Sn3Pb5O12 [P1, #1], -0.5% (001) biaxial strain / r2SCAN / lattice constant a 5.517 Å / lattice constant b 7.494 Å / lattice constant c 7.775 Å / density 8.889 g/cm³ / mean distance to the nearest neighbour 2.118 Å / shortest distance from O to its first shell of neighbours 2.006 Å
Al3As2Sb [P31m, #157], using the Ga3As2Sb cell parameters / HSE06 / theoretical smallest direct gap 1.626 eV
Y2CuAu [Fm-3m, #225], using the Y2CuGa cell parameters / r2SCAN / mean distance to the nearest neighbour 3.056 Å / mean distance from the Au site to its 8 nearest neighbours 3.056 Å
Sn4Ge3PbSi2 [R3m, #160] / PBEsol / density of states within about 0.4 eV of the Fermi level 0.148 states/eV per atom / highest zone-centre vibration of the computed cell 329.7 cm⁻¹ / energy of mixing from Sn4Ge3Si3 and Sn4Ge3Pb3 in the R3m structure 34.76 meV/atom
Ga3AlSbP3 [Pm, #6] / TPSS (remark: doubtful: it includes the strain energy of another functional's geometry) / energy of formation -0.3 eV/atom
TaIr2Ni [P4/mmm] / PBEsol / energy of formation -0.5 eV/atom
Ta2HfW5 [P-4m2] / r2SCAN / resistivity from phonons at 300 K (in the basal plane) 10.51 μΩ cm / resistivity from phonons at 300 K (along c) 11.19 μΩ cm / electron-phonon coupling constant λ 0.414 / electrons' mean free path at 300 K 8.150 nm
Heusler ScPd2Sn, uniaxially strained by +2% along [001] / r2SCAN / resistivity times mean free path, ρλ (in the basal plane) 14.39 10⁻¹⁶ Ω m² / resistivity times mean free path, ρλ (along c) 13.65 10⁻¹⁶ Ω m² / energy relative to the unstrained cell 0.884 meV/atom / uniaxial stress, positive in tension 0.798 GPa
antiperovskite Ca3SnO [Pm-3m] / LDA / volume 21 Å³/atom; vs experiment: volume 22.59 Å³/atom (diffraction)
BaSrO2 [P4/mmm, #123] / r2SCAN (remark: doubtful: the cell and its end members may not have kept one structure) / energy of mixing from BaO and SrO in the Fm-3m structure 52.13 meV/atom
RuNi2Cu [P-6m2, #187] / r2SCAN / density of states within about 0.2 eV of the Fermi level 1.005 states/eV per atom / mean Fermi velocity 3.421 10⁵ m/s / Drude plasma energy (mean over directions) 6.131 eV / Drude plasma energy (in the basal plane) 6.229 eV / Drude plasma energy (along c) 5.930 eV / resistivity times mean free path, ρλ (mean over directions) 6.474 10⁻¹⁶ Ω m²
W3MoS4Te4 [P3m1, #156], -3% (0001) biaxial strain / rVV10 / volume 21 Å³/atom
Ta5VCN2 [P3m1, #156] / PBEsol / shear modulus (Hill average) 133.0 GPa / Young's modulus (Hill average) 343.3 GPa / elastic constant C11 468.5 GPa / elastic constant C12 151.7 GPa / elastic constant C13 187.0 GPa / elastic constant C33 469.0 GPa
Cd3In2GaP3Se3 [Cm, #8], (010)-plane biaxial strain: +1.6%, cell clamped out of plane / PBEsol / energy relative to the unstrained cell 5.708 meV/atom / mean in-plane stress, positive in tension 2.159 GPa
SrMg5P4 [P-3m1, #164] / optB88-vdW / theoretical smallest direct gap 1.873 eV
ZrIr2Zn [P4/mmm] / LDA / energy of formation -0.7 eV/atom